Calculated properties

sX-LDA run on InSb3SeTe5 (space group No. 160) finished: theoretical band gap E_g = 0.24 eV
HSE06 hybrid DFT run on Mg2ZrTi3O10 (space group Cm) finished: theoretical band gap E_g = 4.73 eV
HSE12s run on LiAgIn2Se4 (space group I-4) finished: theoretical band gap E_g = 1.92 eV
r2SCAN meta-GGA run on zinc-blende beryllium telluride, +2.4% biaxial strain in the (110) plane finished: theoretical band gap E_g = 2.27 eV [measured: unstrained BeTe (F-43m): band gap 2.8 eV]
r2SCAN meta-GGA run on InGa2AlAsP3 (space group Cm) finished: theoretical band gap E_g = 1.56 eV
HSE06+D3(BJ) run on In6Te3SeS2 (space group No. 1) finished: theoretical band gap E_g = 1.41 eV
HSE06 hybrid DFT run on Mg4CuAl (space group I422) finished: theoretical band gap E_g = 0.00 eV
r2SCAN meta-GGA run on Y2PtZn (space group Amm2) finished: theoretical band gap E_g = 0.00 eV
HSE06 hybrid DFT run on germanium disulfide (GeS2) (space group No. 43), +1.6% uniaxial strain along [010] finished: theoretical band gap E_g = 3.59 eV [measured: unstrained GeS2 (phase not stated): band gap 3.4 eV]
r2SCAN meta-GGA run on Cd4SnTe5 (space group No. 71), on the lattice of Pb4SnTe5 finished: theoretical band gap E_g = 0.00 eV
HSE06 hybrid DFT run on BaAg2SiTeS2Se (space group No. 8) finished: theoretical band gap E_g = 1.66 eV
optB88-vdW run on CsLi2ScBr6 (space group No. 148) finished: theoretical band gap E_g = 3.16 eV
GW (G₀W₀@r2SCAN) run on AuSnAs (space group R3m) finished: theoretical band gap E_g = 1.25 eV
DD-r2SCANH run on ordered Mg0.5Zn0.5O (space group No. 123) finished: theoretical band gap E_g = 4.52 eV [measured: Mg0.5Zn0.5O (alloy): band gap 4.5 eV (film)]
r2SCAN meta-GGA run on niobium (Nb) (space group No. 70), +1.5% biaxial strain in the (010) plane finished: theoretical band gap E_g = 0.00 eV [measured: unstrained Nb (Im-3m): band gap 0 eV (a metal, no gap)]
HSE06 hybrid DFT run on SrMgCuZn (space group No. 160) finished: theoretical band gap E_g = 0.00 eV
DD-r2SCANH run on BaFBr (space group Pnma) finished: theoretical band gap E_g = 7.97 eV [measured: BaFBr (P4/nmm): band gap 8.3 eV (excitation spectrum threshold)]
LC-ωPBE run on Ca2Ge (space group Fm-3m) finished: theoretical band gap E_g = 4.85 eV
CAM-B3LYP+SOC run on ordered Al0.5In0.5As0.25Sb0.75 (space group No. 5) finished: theoretical band gap E_g = 3.18 eV
HSE06 hybrid DFT run on ordered Hf0.5Zr0.5GeO4 (space group No. 119), +1.6% biaxial strain in the (100) plane, other dimensions held finished: theoretical band gap E_g = 6.01 eV
HSE06 hybrid DFT run on SnPbAuI7 (space group No. 1) finished: theoretical band gap E_g = 1.38 eV
r2SCAN meta-GGA run on Lu4Ir2AgAuC2 (space group No. 139), +2.25% shear strain between [100] and [001] finished: theoretical band gap E_g = 0.00 eV
HSE06 hybrid DFT run on SC16 gallium arsenide, +2% uniaxial strain along [001] finished: theoretical band gap E_g = 0.00 eV [measured: unstrained GaAs (zincblende, F-43m): band gap 1.42 eV (300 K, spectroscopic ellipsometry)]
DSH run on B4PAsSb2 (space group No. 160) finished: theoretical band gap E_g = 1.08 eV
HSE06 hybrid DFT run on cesium hexafluoroaurate (CsAuF6) (space group No. 166) finished: theoretical band gap E_g = 4.75 eV
HSE06 hybrid DFT run on ordered In0.75Ga0.25P0.25As0.75 (space group No. 160) finished: theoretical band gap E_g = 0.36 eV
HSE06 hybrid DFT run on Ba2ZnSbO6 (space group No. 225) finished: theoretical band gap E_g = 0.00 eV
MS2 run on LiTiPtAl (space group F-43m), on the lattice of LiTiPtGa finished: theoretical band gap E_g = 1.15 eV
r2SCAN+rVV10 run on ordered Zr0.5Ti0.5NiGe2 (space group No. 99), at 20 GPa finished: theoretical band gap E_g = 0.00 eV
SCAN+rVV10 run on Pd2AlSn3 (space group No. 224) finished: theoretical band gap E_g = 0.00 eV
HSE06 hybrid DFT run on gallium nitride (GaN) finished: theoretical band gap E_g = 3.21 eV [measured: band gap 3.42 eV (wurtzite)]
B1WC run on ordered In0.5Ga0.5P0.25Sb0.75 (space group No. 8), at 4.5 GPa finished: theoretical band gap E_g = 1.05 eV